First-principles data

- gamma-Si3N4 (space group Fd-3m): r2SCAN meta-GGA dS/dΩ of the strongest Raman line with ω > 50 cm⁻¹ 22.7 10⁻⁹ per cm and steradian, total Raman dS/dΩ (non-LO modes with ω > 50 cm⁻¹) 49.6 10⁻⁹ per cm and steradian, integrated intensity of the strongest Raman mode normalized to the total spectral area 46 %, maximum zone-center phonon frequency without the nonanalytic correction 981 cm-1; vs experimental value: Si3N4 (P63/m): highest zone-centre phonon 1047 cm⁻¹ (Raman)